Compound	Space group	Case	lab value	Method	Remark	Result
zincblende zinc telluride	F-43m	interstitial boron (B$_{\mathrm{i}}$) diffusion, q = +1	-	r2SCAN	-	E$_{m}$ (3D) 0.68 eV
double perovskite calcium magnesium tungstate	-	(001)-oriented surface, top layer Ca$_{2}$O$_{2}$, then 2 O, from the bulk band edges	-	HSE06	-	CBM depth below vacuum 1.20 eV
Ca$_{2}$Pd$_{2}$In	C2/c	(110)-oriented surface, top layer half a layer of Ca, then Pd	-	r2SCAN	-	half the trace of the surface stress tensor (tensile positive) 0.8 N/m
Y$_{4}$Zr$_{3}$O$_{12}$	P-1	yttrium on the zirconium site (Y$_{\mathrm{Zr}}$), 2i site, fractional coordinates 0.15, 0.6, 0.33, growth regime where this defect forms most readily	-	r²SCAN with HSE06 band edges	-	formation energy ΔE$_{f}$ with the Fermi level at the center of the bandgap -0.52 eV
nickel orthovanadate	Cmce	(110)-oriented surface, top layer O, then half a layer of O and NiVO, from the bulk band edges	-	HSE06	-	CBM depth below vacuum 4.62 eV
sodium monosilicide	C2/c	germanium-for-silicon substitution (Ge$_{\mathrm{Si}}$), 8f site at (0.06, 0.2, 0.69), most favorable growth conditions for the defect	-	r²SCAN with HSE06 band edges	-	formation energy ΔE$_{f}$ with the Fermi level at the center of the bandgap 0.03 eV
baddeleyite-type hafnium(IV) oxide	-	carbon–tin complex (C$_{\mathrm{O}}$–Sn$_{\mathrm{Hf}}$)	-	r2SCAN	-	complex binding energy for (C$_{\mathrm{O}}$-Sn$_{\mathrm{Hf}}$)$^{••••}$ formed from C$_{\mathrm{O}}^{••••}$ + Sn$_{\mathrm{Hf}}^{×}$ (energy released on pairing) 0.47 eV; complex binding energy for (C$_{\mathrm{O}}$-Sn$_{\mathrm{Hf}}$)$^{••}$ formed from C$_{\mathrm{O}}^{••}$ + Sn$_{\mathrm{Hf}}^{×}$ (energy released on pairing) 0.86 eV; complex binding energy for (C$_{\mathrm{O}}$-Sn$_{\mathrm{Hf}}$)′′ formed from C$_{\mathrm{O}}$′′ + Sn$_{\mathrm{Hf}}^{×}$ (energy released on pairing) 0.87 eV
K$_{3}$VO$_{3}$S	P2$_{1}$/m	samarium-for-potassium substitution (Sm$_{\mathrm{K}}$), 2e (0.72, 0.25, 0.22)	-	r²SCAN with HSE06 band edges	further charges may be stable	ZPL position for hole capture by a center of charge +1 2.61 eV; structural relaxation energy after a defect of charge +1 captures a hole 0.45 eV; average phonon energy for hole capture in charge state +1 65 meV; lower limit of the Huang-Rhys parameter for hole capture at q = +1 7.0; crossing-point barrier for nonradiative multiphonon hole capture by the center in charge state +1 2.57 eV; emission peak energy for radiative hole capture in charge state +1 2.16 eV
wurtzite aluminium nitride	P6$_{3}$mc	diffusion of the Zn$_{\mathrm{Al}}$-v$_{\mathrm{Al}}$ complex, q = -4	-	r2SCAN	The guest and the vacancy have formal charges of one sign, so they may repel, and be kept together only by the definition	E$_{m}$ in the (0 0 1) plane 2.38 eV; highest TS energy among impurity hops 1.42 eV; upper bound to the energy barrier for migration in three dimensions 2.72 eV
NZP-type rubidium zirconium phosphate	-	scandium-for-zirconium substitution (Sc$_{\mathrm{Zr}}$)	-	HSE06	further charges may be stable	E(0/-1) - E$_{VBM}$ 0.64 eV; E$_{CBM}$ - E(0/-1) 5.68 eV
Sr$_{3}$Si$_{2}$As$_{4}$	C2/c	tin-for-arsenic substitution (Sn$_{\mathrm{As}}$), Wyckoff position 8f (0.25, 0.2, 0.28)	-	r²SCAN+rVV10 with HSE06 band edges	-	ZPL position for hole capture by a center of charge -1 0.91 eV; structural relaxation energy after a defect of charge -1 captures a hole 0.21 eV; average phonon energy for hole capture in charge state -1 27 meV; lower limit of the Huang-Rhys parameter for hole capture at q = -1 7.6; crossing-point barrier for nonradiative multiphonon hole capture by the center in charge state -1 0.60 eV; emission peak energy for radiative hole capture in charge state -1 0.70 eV
NaCaMn2(HPO4)2(PO4)	C2/c	(010) surface, ending in Na over half a plane of H4O4 and 2 O, from the bulk band edges	-	r²SCAN+U	-	ionization energy 5.66 eV
ordered Ga$_{0.5}$Al$_{0.5}$P	P-4m2	-	-	r2SCAN	-	volume per atom 20.4 Å3/atom
GaSb0.378P0.622	F-43m	random alloy	-	r²SCAN+rVV10	-	volume per atom 22.9 Å3/atom
AgHg$_{2}$AlS$_{4}$	I-42m	neutral missing aluminum atom (v$_{\mathrm{Al}}$), Al-rich	-	r2SCAN	-	formation energy E$_{f}$ 5.52 eV
ordered Cd$_{0.5}$Zn$_{0.5}$Te	P-4m2	missing zinc atom (v$_{\mathrm{Zn}}$), at the defect's most favorable μ limit	-	r²SCAN+rVV10 with HSE06 band edges	-	formation energy ΔE$_{f}$ with the Fermi level at the center of the bandgap 0.65 eV
AgZnGaTe3	Cm	Te vacancy, site 2a at 0.5 0 0.73	-	HSE06	further charges may be stable	E(0/-2) - E$_{VBM}$ 0.83 eV; E$_{CBM}$ - E(0/-2) 0.14 eV
4H-carborundum	-	interstitial silver (Ag$_{\mathrm{i}}$) diffusion, q = +1	-	CCSD(T) embedded in RPA+	this method missed its lab check	E$_{m}$ in the (0 0 1) plane 0.47 eV
Heusler Ru$_{2}$MnSi	-	(111)-oriented surface, top layer Ru, then Mn	-	r2SCAN	-	vacuum work function 4.53 eV
hexaindium heptasulfide	P2$_{1}$/m	-	volume 22.86 Å³/atom (diffraction)	r2SCAN	-	volume per atom 23.4 Å3/atom
diamond-cubic Ge	Fd-3m	S on Ge's site next to a vacancy of Ge	-	HSE06	shallow levels aren't counted	most positive stable charge state 1 e; minimum stable charge -2 e
Sn7GeO16	Immm	Ge vacancy	-	HSE06	-	E(+1/0) - E$_{VBM}$ 0.87 eV; E$_{CBM}$ - E(+1/0) 1.97 eV; E(0/-3) - E$_{VBM}$ 2.08 eV; E$_{CBM}$ - E(0/-3) 0.75 eV; E(-3/-4) - E$_{VBM}$ 2.42 eV; E$_{CBM}$ - E(-3/-4) 0.41 eV
Rb$_{2}$TbYO$_{4}$	P-3m1	magnesium-for-yttrium substitution (Mg$_{\mathrm{Y}}$), at the defect's most favorable μ limit	-	r²SCAN with HSE06 band edges	-	formation energy E$_{f}$ of the defect with charge +1 for a Fermi level at the top of the valence band 1.35 eV; formation energy E$_{f}$ of the defect with charge 0 for a Fermi level at the top of the valence band 1.82 eV; formation energy E$_{f}$ of the defect with charge -1 for a Fermi level at the top of the valence band 3.16 eV
LiSr$_{2}$Fe$_{2}$N$_{3}$	C2/c	(110)-oriented surface, top layer half a layer of N, then LiSrFe, from the bulk band edges	-	HSE06	-	CBM depth below vacuum 1.42 eV